DFT results

Formula & Space group & System & Method & Calculated smallest direct gap [eV] & expt. \\
\hline
CdPbO2 & P4mm & - & HSE06@PBE & 3.008 & - \\
cinnabar mercuric telluride & - & - & GW (G₀W₀@PBE) & 1.196 & HgTe (F-43m): band gap 0.0 eV (300 K) \\
zinc-blende indium(III) phosphide & - & - & DFT (r2SCAN) & 1.041 & band gap 1.35 eV (sphalerite, at Γ) \\
fluorite TiO2 & Fm-3m & - & WC & 1.814 & TiO2 (anatase, I41/amd): smallest direct gap 3.98 eV (experiment quoted from earlier work) \\
spinel Al₂HgS₄ & - & cell parameters taken from HgCr₂S₄ & hybrid DFT (HSE06) & 2.513 & - \\
GeSeSnTe & R3m & shear strain of +1.12% between the [0001] and [11̄00] directions & HSE06@PBE & 0.605 & - \\
Ga₃InS₂Se₂ & P3m1 & ε_[112̄0] = +2%, uniaxial & DFT (LDA) & 0.474 & - \\
Sr2InTaO6 & Fm-3m & - & WC & 4.265 & Sr2InTaO6 (P21/c): band gap 3.84 eV (powder, diffuse reflectance) \\
cubic gallium antimonide & - & pressurized to 4 GPa & DFT-PBEsol & 0.485 & GaSb (zincblende, F-43m) at ambient pressure: band gap 0.67 eV (300 K) \\
BrCuILi & R3m & - & PBE0 & 3.601 & - \\
Al2SeS & - & sheet & DFT-PBE & 2.687 & - \\
SSeW & - & nanosheet & HSEsol & 2.404 & - \\
CaSrF4 & R-3m & - & HSE06@PBE & 9.311 & - \\
berndtite (tin(IV) sulfide) & P3̄m1 & ε_[112̄0] = -2%, uniaxial & GW (G₀W₀@PBE) & 2.564 & unstrained SnS2 (CdI2 type (C6), P-3m1): smallest direct gap 2.88 eV (direct transition, optical absorption) \\
InGa3O6 & R3 & +2.4% biaxial strain in the (0001) plane & HSE06@PBE & 3.468 & In0.5Ga1.5O3 (alloy, monoclinic beta-Ga2O3 type (dominant), C2/m): band gap 4.55 eV (film) \\
NiAs-type MgTe & P63/mmc & +2% biaxial strain in the (10-10) plane, other dimensions held & BLYP & 1.415 & unstrained MgTe (F-43m): band gap 3.5 eV (quoted in the Experimental column of Table 1) \\
InAl2As3 & P3m1 & - & DFT-PBEsol & 0.790 & - \\
I₃S₂SbSn₂ & Cmcm & (010) biaxial strain, ε_∥ = +3%, ε_⊥ = 0 & rev-vdW-DF2 & 0.667 & unstrained I3S2SbSn2 (orthorhombic, Cmcm): band gap 1.77 eV \\
Cd2ZnS2Se & P3m1 & - & PBE0@PBE & 2.188 & - \\
O₆SnSr₂Zr & P4/mmm & pressurized to 3 GPa & GW (G₀W₀@PBE) & 4.471 & - \\
MoSe₄W & C2/m & - & GFN1-xTB (tight binding) & 1.459 & MoSe4W (alloy, P63/mmc): smallest direct gap 1.56 eV (optical absorption at room temperature) \\
Cd₂SSe & P4̄m2 & - & DFT-PBE & 0.712 & - \\
Ag₂I₃Tl & Cmcm & - & r²SCAN+rVV10 & 2.565 & - \\
KLaHfO4 & P4/nmm & on the lattice of KLaTiO4 & hybrid DFT (HSE06) & 4.910 & - \\